formula  space group  case  theory  remark  result  measured
NaAuS₂  C2/m  -  vdW-DF  -  E_form -0.59 eV/atom  -
Pt₃Se₄Te₂  P3m1  ε = +1.6% along [11-20], all other strain components zero  OFR2  -  calculated electronic band gap 0.00 eV  -
LiCo₂Si  Fm-3m  -  DFT-r2SCAN  -  volumetric mass density 6.418 g/cc; average nearest-neighbor distance 2.342 angstrom; unit-cell parameter a 5.409 angstrom; average distance from the Co site to its 8 nearest neighbors 2.342 angstrom  -
BeAu₂  I4/mmm  -  SCAN+rVV10  -  E_form -0.27 eV/atom  -
TaNbInC  P-3m1  -  DFT-PBEsol  -  density of states within about 0.2 eV of the Fermi energy 0.424 states/eV per atom; GH 108.8 GPa; isotropic Young's modulus in the Voigt–Reuss–Hill (VRH) scheme 271.9 GPa; C11 321.4 GPa; C12 88.65 GPa; C13 127.0 GPa  -
GaAl₅NAs₅  P3m1  -  SevenNet-l3i5 (machine-learned potential)  without LO-TO splitting  ω_max(Γ) 629 1/cm  -
Nb₃TiC₂N₂  Pmm2  -  PET-OMat-S (machine-learned potential)  -  atomic volume 11.0 Å^3/atom  -
K2Cd2SnTe4  C2/m  -  DFT-HSE06  -  calculated direct gap Eg,dir 1.723 eV  -
BiSI  P2₁/m  -  r2SCAN+rVV10  -  atomic volume 34.8 Å^3/atom  BiSI (Pnma): volume = 29.62 Å³/atom (diffraction)
CuBrCl  P2/m  -  DFT (LDA)  doubtful  atomic volume 20.1 Å^3/atom  -
MgGa2SiAs4  I-42m  -  DFT-r2SCAN  -  unit-cell parameter a 5.769 angstrom; unit-cell edge length c 11.11 angstrom; volumetric mass density 4.414 g/cc; average nearest-neighbor distance 2.415 angstrom  -
Ba₂MgS₂Br₂  I4/mmm  -  DFT-HSE06  -  calculated electronic band gap 3.40 eV  -
LiTaOsGe  F-43m  -  DFT-r2SCAN  -  calculated direct gap Eg,dir 1.933 eV  -
Li₂CuPS₄  I-4  -  DFT-r2SCAN  -  average electron effective mass 1.26 m_0  -
Na₂LiRhCl₆  R3  under uniaxial strain of +0.8% in the [0001] direction  DFT-HSE06  -  calculated direct gap Eg,dir 3.733 eV  -
Ge  P4₃2₁2  -  GFN1-xTB (tight binding)  -  calculated electronic band gap 0.52 eV  -